Computed values

formula, space group, case, theory, atomic volume [Å³/atom], experiment
Cd2SSe, R3m, R3m order with 38% unlike pairs, SevenNet-l3i5 (machine-learned potential), 28.0, -
LaYAl2O6, I-42m, -3% biaxial strain in the (001) plane, SevenNet-0 (machine-learned potential), 10.4, -
fluorite-type cobalt disilicide, Fm-3m, -, DFT-PBE, 12.8, volume = 12.87 Å³/atom (diffraction)
InAlAs2, P4/mmm, -, WC, 20.6, -
zinc-blende GaN, F-43m, at 3 GPa, Stillinger-Weber (force field), 11.3, GaN (P63mc) at ambient pressure: volume = 11.52 Å³/atom (diffraction)
RuPd2Ni3Si3, Amm2, -, PET-OMat-S (machine-learned potential), 12.6, -
ZrReS2Te2, P-6m2, -, rev-vdW-DF2, 22.7, -
CrSi (chromium monosilicide), Pm-3m, -, DFT-PBE, 12.0, CrSi (P213): volume = 12.33 Å³/atom (diffraction)